Formula, Space group, System, Functional, Remark, Result, expt.
InGaI3, "P21/m, #11", -, r2SCAN+rVV10, -, D_calc 4.88 g/cm3; E_coh per atom 2.48 eV per atom, -
TaNi2Ru, "Cmcm, #63", "(001) surface, non-spin-polarized", GGA-PBEsol, -, E_surf 2.74 J m-2, -
NaAgAl2F8, "P21/m, #11", -, r²SCAN, -, shear modulus G 37 GPa; elastic modulus 93 GPa, -
Ba2BiRhO5, "Cmcm, #63", -, HSEsol, -, theoretical smallest valence-to-conduction band separation at the same k-point 1.02 eV; theoretical fundamental gap including spin–orbit effects 0.98 eV; D_calc 8.10 g/cm3; energy relative to competing phases 68 meV atom⁻¹, -
Zn2Be8PoTe9, "P1, #1", -, r2SCAN+rVV10, -, shear modulus G 38 GPa; elastic modulus 93 GPa, -
Lu2CuO4, "I4/mmm, #139", -, r2SCAN+U, -, bulk modulus B_0 171 GPa, -
BaTa2O6, "P-31m, #162", -, HSE06, -, theoretical smallest valence-to-conduction band separation at the same k-point 6.13 eV, "BaTa2O6 (tetragonal, P4/mbm): band gap 3.8 eV"
Ca3GeO, Pnma, -, HSE06, -, theoretical smallest valence-to-conduction band separation at the same k-point 0.68 eV; theoretical fundamental gap including spin–orbit effects 0.63 eV, "Ca3GeO (Imma): optical gap 0.8 eV (from a Tauc plot for a direct gap, at room temperature, by diffuse reflectance, on a pressed powder), band gap 0.8 eV (powder, diffuse reflectance)"
YTiSiH, "P4/nmm, #129", -, r²SCAN, -, E_f -0.78 eV per atom, -
Na7EuBe8SiO4(AsO4)7, "C2, #5", -, PBE0, the magnetic order is undecided, max. atomic moment 6.77 Bohr magnetons; saturation magnetisation μ_0M_s 0.12 T, -
ScCu24Al7, "Fm-3m, #225", (100) surface, r²SCAN, -, E_surf 1.75 J m-2, -
TiNbTc, I4mm, (103) surface, r²SCAN, -, E_surf 2.53 J m-2, -